Simulation summary

1. CrTi2 (Cmcm), (001) biaxial strain, ε = -1%: HSE06 cell volume per atom 14.9 Å3/atom
2. TiZrAs2 (R-3m): r²SCAN electronic density of states near the Fermi level (within about 0.2 eV) 0.624 states/eV per atom, average Fermi velocity 4.337 10⁵ m/s, orientationally averaged unscreened plasma frequency 4.660 eV, Drude plasma frequency for light polarized in the basal plane 4.688 eV, Drude plasma energy ħω_p along the c axis 4.605 eV, product of resistivity and electron mean free path, averaged over directions 11.88 10⁻¹⁶ Ω m²
3. Pb2Zn2SeS3 (Pm): HSE06 lowest ω_opt(Γ) (< 0 if imaginary) 43.12 cm⁻¹
4. GaZnNiRu (F-43m): rVV10 (remark: without LO-TO splitting) ω_max(Γ) 221 cm⁻¹
5. NiHfY (P4/nmm): PET-OMat-S (machine-learned potential) elastic constant C44 26.37 GPa, Hill-averaged Poisson ratio 0.326, speed of sound (longitudinal, polycrystalline) 3.923 km/s, S-wave velocity of the polycrystalline material 1.995 km/s, θD from elastic constants 238.8 K
6. BiNaO2 (C2/c): PBEsol (remark: without LO-TO splitting) ω_max(Γ) 449 cm⁻¹
7. W3MoO6 (R3): r²SCAN E_f -1.73 eV/atom
8. MgNaSb (P4/nmm): r²SCAN cell volume per atom 27.4 Å3/atom; vs experiment: volume 27.57 Å³/atom (diffraction)
9. BaMnGa2Ge (P4/mmm), -1.2% biaxial strain in the (100) plane: AM05 cell volume per atom 19.8 Å3/atom
10. PbCdS2 (Pmn21), at 1 GPa: HSE06 cell volume per atom 23.6 Å3/atom
11. BaHOCl (P63mc), constrained to the BaHOBr lattice: PBEsol (remark: without LO-TO splitting) ω_max(Γ) 3630 cm⁻¹
12. Cd2PbSeTe2 (Cm): PBEsol calculated band gap 1.19 eV
13. anti-K2NiF4-type Bi2Ca4O: HSE06 calculated band gap 1.50 eV
14. NiMg (P4/mmm): HSE03 electronic density of states near the Fermi level (within about 0.2 eV) 0.287 states/eV per atom
15. η-Sn4Au (Ccce), +1.6% [001] uniaxial strain: HSE12s (remark: without LO-TO splitting) ω_max(Γ) 139 cm⁻¹
16. Hf3La (Cmmm): BEEF-vdW E_f 0.28 eV/atom
17. Al6InSb3As4 (C2/m), under an applied pressure of 4 GPa: HSE06 cell volume per atom 20.0 Å3/atom
18. Zr2Hf2GeSi (C2): PBEsol cell volume per atom 18.8 Å3/atom
19. ThOHI (R-3m): r2SCAN+D4 cell volume per atom 20.0 Å3/atom
20. Ni2W (P6/mmm): EAM (force field) (remark: without LO-TO splitting) ω_max(Γ) 277 cm⁻¹
21. MoSi2-type PdZr2 (I4/mmm): r²SCAN cell volume per atom 20.0 Å3/atom; vs experiment: volume 19.87 Å³/atom (diffraction)
22. Al4NP2As (Pmm2), +0.5% [001] uniaxial strain: LDA calculated band gap 0.74 eV
23. SrCe3Hg4 (Im-3m): LDA (remark: doubtful: it includes the strain energy of another functional's geometry) CeHg–SrHg mixing energy (Pm-3m endmembers as reference) 15.64 meV/atom
24. TaSrNO2 (I4cm): HSE06 θD from elastic constants 501.7 K